Compound & Space group & Theory & Result & observed \\
\hline
ReTiCa$_2$O$_6$ & No. 14 & HSE06 & calculated min. direct gap 1.79 eV; mass density 5.97 g cm⁻³; ΔE vs. competing phases 2 meV atom⁻¹ & - \\
FeScTaO$_{5}$ & P2$_{1}$ & r2SCAN+U & calculated min. direct gap 2.58 eV & - \\
Fe3MoO6 & R-3 & r2SCAN+U & calculated min. direct gap 1.73 eV & - \\
Zn3Fe4S9 & P1 & HSE06 & calculated min. direct gap 1.65 eV & - \\
HgC$_{4}$F$_{6}$ & P-1 & HSE06 & calculated min. direct gap 5.24 eV & - \\
Na$_{2}$BaMgI$_{6}$ & P2$_{1}$ & HSE06 & calculated min. direct gap 4.06 eV; calculated band-gap energy (incl. SOC) 3.77 eV & - \\
La$_{2}$VO$_{5}$ & P2$_{1}$/c & r2SCAN+U & calculated min. direct gap 1.18 eV & - \\
SiO$_{2}$ & I-42d & HSE06 & calculated min. direct gap 7.71 eV & SiO2 (P42/mnm): optical gap = 8.75 eV (single crystal, 290 K, optical absorption threshold) \\